First-principles data

NiAs-type NiTe | r2SCAN | phonon-induced electrical resistivity parallel to the basal plane at room temperature 21.72 μΩ-cm | phonon-limited electrical resistivity ρc at room temperature 15.57 μΩ-cm | λe-ph 0.526 | electron mean free path λ (300 K) 5.372 nm
Pt2Cu (space group P-3m1, no. 164) | PBEsol | phonon-induced electrical resistivity parallel to the basal plane at room temperature 5.940 μΩ-cm | phonon-limited electrical resistivity ρc at room temperature 7.169 μΩ-cm | λe-ph 0.283 | electron mean free path λ (300 K) 10.89 nm
Ba (space group Im-3m), -2.4% uniaxial strain along [111] | PBEsol | phonon-induced electrical resistivity parallel to the basal plane at room temperature 30.12 μΩ-cm | phonon-limited electrical resistivity ρc at room temperature 31.26 μΩ-cm | λe-ph 0.285 | electron mean free path λ (300 K) 8.913 nm [measured: unstrained Ba (bcc, Im-3m): resistivity = 34 μΩ cm (300 K), resistivity = 36 μΩ cm (273 K)]
NbSiC2 (space group P3m1, no. 156) | PBEsol (remark: doubtful) | phonon-induced electrical resistivity parallel to the basal plane at room temperature 121.6 μΩ-cm | phonon-limited electrical resistivity ρc at room temperature 85.57 μΩ-cm | λe-ph 1.691 | electron mean free path λ (300 K) 1.225 nm
AuAg2Sn (space group P-6m2, no. 187) | r2SCAN (remark: doubtful) | phonon-induced electrical resistivity parallel to the basal plane at room temperature 13.90 μΩ-cm | phonon-limited electrical resistivity ρc at room temperature 19.36 μΩ-cm | λe-ph 0.878
AlNbC2 (space group P-6m2) | r2SCAN (remark: doubtful) | phonon-induced electrical resistivity parallel to the basal plane at room temperature 61.94 μΩ-cm | phonon-limited electrical resistivity ρc at room temperature 93.52 μΩ-cm | λe-ph 0.338 | electron mean free path λ (300 K) 7.035 nm
RuO2 (space group P42/mnm, no. 136) | r2SCAN | phonon-induced electrical resistivity parallel to the basal plane at room temperature 31.07 μΩ-cm | phonon-limited electrical resistivity ρc at room temperature 36.70 μΩ-cm | λe-ph 0.662 | electron mean free path λ (300 K) 5.511 nm [measured: resistivity = 35 μΩ cm, resistivity = 36 μΩ cm (along c, 295 K, AC four-probe)]
alpha-Ta2C (space group P-3m1, no. 164), uniaxial strain ε = +3% along [0001] | PBEsol | phonon-induced electrical resistivity parallel to the basal plane at room temperature 16.47 μΩ-cm | phonon-limited electrical resistivity ρc at room temperature 14.95 μΩ-cm | λe-ph 0.181 | electron mean free path λ (300 K) 16.93 nm [measured: unstrained Ta2C (P-3m1): resistivity = 49 μΩ cm (293 K)]
TiVB2 (space group P4/mmm), on the lattice of TiVC2 | r2SCAN | phonon-induced electrical resistivity parallel to the basal plane at room temperature 4.901 μΩ-cm | phonon-limited electrical resistivity ρc at room temperature 4.973 μΩ-cm | λe-ph 0.281 | electron mean free path λ (300 K) 17.54 nm
α-NiS, under 5 GPa | r2SCAN | phonon-induced electrical resistivity parallel to the basal plane at room temperature 48.53 μΩ-cm | phonon-limited electrical resistivity ρc at room temperature 25.26 μΩ-cm | λe-ph 0.627 | electron mean free path λ (300 K) 3.487 nm
AlB2-type HfB2 | PBEsol | phonon-induced electrical resistivity parallel to the basal plane at room temperature 4.401 μΩ-cm | λe-ph 0.122 | electron mean free path λ (300 K) 49.18 nm [measured: resistivity = 10 μΩ cm]
Ir, uniaxial strain ε = +2.4% along [001] | PBEsol | phonon-induced electrical resistivity parallel to the basal plane at room temperature 4.776 μΩ-cm | phonon-limited electrical resistivity ρc at room temperature 4.569 μΩ-cm | λe-ph 0.420 | electron mean free path λ (300 K) 8.452 nm [measured: unstrained Ir (Fm-3m): resistivity = 5.3 μΩ cm (293 K), electron–phonon coupling constant = 0.34 (by McMillan's formula, inverted McMillan formula from Tc and the Debye temperature)]
Mo, under biaxial strain of -1.6% in the (001) plane | PBEsol | phonon-induced electrical resistivity parallel to the basal plane at room temperature 5.027 μΩ-cm | phonon-limited electrical resistivity ρc at room temperature 5.087 μΩ-cm | λe-ph 0.429 | electron mean free path λ (300 K) 12.86 nm [measured: unstrained Mo (Im-3m): resistivity = 5.2 μΩ cm (293 K); unstrained Mo (bcc, Im-3m): resistivity = 5.4 μΩ cm (ideal (bulk) value), electron–phonon coupling constant = 0.41 (by McMillan's formula, from McMillan equation with mu* = 0.13)]
Nb2WCN2 (space group P3m1) | PBEsol (remark: doubtful) | phonon-induced electrical resistivity parallel to the basal plane at room temperature 29.10 μΩ-cm | phonon-limited electrical resistivity ρc at room temperature 89.47 μΩ-cm | λe-ph 0.157 | electron mean free path λ (300 K) 11.73 nm
Nb2MoN3 (space group P-6m2, no. 187) | r2SCAN | phonon-induced electrical resistivity parallel to the basal plane at room temperature 49.55 μΩ-cm | phonon-limited electrical resistivity ρc at room temperature 59.34 μΩ-cm | λe-ph 1.343 | electron mean free path λ (300 K) 4.188 nm
C15 ZrZn2, uniaxial strain ε = -3% along [001] | PBEsol | phonon-induced electrical resistivity parallel to the basal plane at room temperature 70.07 μΩ-cm | phonon-limited electrical resistivity ρc at room temperature 71.87 μΩ-cm | electron mean free path λ (300 K) 1.644 nm
Mo2AsP (space group P-6m2, no. 187), lattice fixed to that of Ta2AsP | r2SCAN | phonon-induced electrical resistivity parallel to the basal plane at room temperature 22.27 μΩ-cm | phonon-limited electrical resistivity ρc at room temperature 15.04 μΩ-cm | λe-ph 0.336 | electron mean free path λ (300 K) 6.634 nm
D022 NbAl3 (space group I4/mmm) | r2SCAN (remark: doubtful) | phonon-induced electrical resistivity parallel to the basal plane at room temperature 22.47 μΩ-cm | phonon-limited electrical resistivity ρc at room temperature 20.52 μΩ-cm | λe-ph 0.067 | electron mean free path λ (300 K) 49.36 nm
hcp Ti | PBEsol | phonon-induced electrical resistivity parallel to the basal plane at room temperature 51.44 μΩ-cm | phonon-limited electrical resistivity ρc at room temperature 49.48 μΩ-cm | λe-ph 0.630 | electron mean free path λ (300 K) 2.576 nm [measured: resistivity = 45.35 μΩ cm (α, hexagonal close-packed, single crystal, in the basal plane, 298 K), resistivity = 48 μΩ cm (hexagonal, single crystal, along c, 298 K), electron–phonon coupling constant = 0.38 (empirical, from tunnelling, Tc and specific heat)]
Pt (space group Fm-3m), -1.5% biaxial strain in the (001) plane | PBEsol | phonon-induced electrical resistivity parallel to the basal plane at room temperature 7.866 μΩ-cm | phonon-limited electrical resistivity ρc at room temperature 7.652 μΩ-cm | λe-ph 0.537 | electron mean free path λ (300 K) 6.072 nm [measured: unstrained Pt (Fm-3m): resistivity = 10.5 μΩ cm (bulk value), resistivity = 10.6 μΩ cm (bulk), electron–phonon coupling constant = 0.6 (empirical, from tunnelling, Tc and specific heat)]
EuGe2-type BaSi2 | PBEsol | phonon-induced electrical resistivity parallel to the basal plane at room temperature 22.74 μΩ-cm | phonon-limited electrical resistivity ρc at room temperature 41.22 μΩ-cm | λe-ph 0.404 | electron mean free path λ (300 K) 8.206 nm
NbRe2 (space group I4/mmm, no. 139) | PBEsol | phonon-induced electrical resistivity parallel to the basal plane at room temperature 14.07 μΩ-cm | phonon-limited electrical resistivity ρc at room temperature 17.47 μΩ-cm | λe-ph 0.907 | electron mean free path λ (300 K) 4.352 nm
γ-TiAl (space group P4/mmm, no. 123) | r2SCAN | phonon-induced electrical resistivity parallel to the basal plane at room temperature 14.51 μΩ-cm | phonon-limited electrical resistivity ρc at room temperature 26.38 μΩ-cm | λe-ph 0.383 | electron mean free path λ (300 K) 6.117 nm [measured: TiAl (phase not stated): resistivity = 48.5 μΩ cm (fused sample)]
YOs2Si2 (space group I4/mmm, no. 139) | PBEsol | phonon-induced electrical resistivity parallel to the basal plane at room temperature 18.32 μΩ-cm | phonon-limited electrical resistivity ρc at room temperature 12.54 μΩ-cm | λe-ph 0.334 | electron mean free path λ (300 K) 7.545 nm
fluorite-type PtSn2, uniaxial strain ε = +1.5% along [111] | PBEsol | phonon-induced electrical resistivity parallel to the basal plane at room temperature 11.88 μΩ-cm | phonon-limited electrical resistivity ρc at room temperature 11.81 μΩ-cm | λe-ph 0.345 | electron mean free path λ (300 K) 13.22 nm
D022 TaAl3 | PBEsol (remark: doubtful) | phonon-induced electrical resistivity parallel to the basal plane at room temperature 24.33 μΩ-cm | phonon-limited electrical resistivity ρc at room temperature 22.44 μΩ-cm | λe-ph 0.120 | electron mean free path λ (300 K) 30.05 nm [measured: resistivity = 141.9 μΩ cm]
Rb (space group Im-3m, no. 229), under biaxial strain of +0.8% in the (111) plane | r2SCAN | phonon-induced electrical resistivity parallel to the basal plane at room temperature 5.434 μΩ-cm | phonon-limited electrical resistivity ρc at room temperature 5.255 μΩ-cm | λe-ph 0.103 | electron mean free path λ (300 K) 49.85 nm [measured: unstrained Rb (bcc, Im-3m): resistivity = 12.5 μΩ cm (293.15 K)]
Ta2Si (space group I4/mcm, no. 140) | r2SCAN | phonon-induced electrical resistivity parallel to the basal plane at room temperature 42.53 μΩ-cm | phonon-limited electrical resistivity ρc at room temperature 26.66 μΩ-cm | λe-ph 0.396 | electron mean free path λ (300 K) 5.233 nm [measured: resistivity = 124 μΩ cm (293 K)]
Cu, under biaxial strain of +2.25% in the (001) plane | r2SCAN | phonon-induced electrical resistivity parallel to the basal plane at room temperature 1.752 μΩ-cm | phonon-limited electrical resistivity ρc at room temperature 1.782 μΩ-cm | λe-ph 0.129 | electron mean free path λ (300 K) 38.81 nm [measured: unstrained Cu (Fm-3m): electron–phonon coupling constant = 0.08 (femtosecond pump-probe reflectivity); unstrained Cu (fcc, Fm-3m): resistivity = 1.7 μΩ cm (293 K), resistivity = 1.69 μΩ cm (298 K)]
hexagonal WC (space group P-6m2, no. 187) | PBEsol | phonon-induced electrical resistivity parallel to the basal plane at room temperature 11.08 μΩ-cm | phonon-limited electrical resistivity ρc at room temperature 11.22 μΩ-cm | λe-ph 0.155 | electron mean free path λ (300 K) 25.13 nm [measured: resistivity = 19.2 μΩ cm (WC type), resistivity = 19 μΩ cm]
211 MAX phase Ti2AlC, under biaxial strain of +1% in the (0001) plane | PBEsol | phonon-induced electrical resistivity parallel to the basal plane at room temperature 8.733 μΩ-cm | phonon-limited electrical resistivity ρc at room temperature 33.69 μΩ-cm | λe-ph 0.155 | electron mean free path λ (300 K) 15.47 nm [measured: unstrained Ti2AlC (P63/mmc): resistivity = 36 μΩ cm (295 K), resistivity = 39 μΩ cm (300 K)]
Hf2CB (space group R-3m, no. 166), lattice fixed to that of Hf2CN | PBEsol | phonon-induced electrical resistivity parallel to the basal plane at room temperature 6.118 μΩ-cm | phonon-limited electrical resistivity ρc at room temperature 8.564 μΩ-cm | λe-ph 0.312 | electron mean free path λ (300 K) 15.06 nm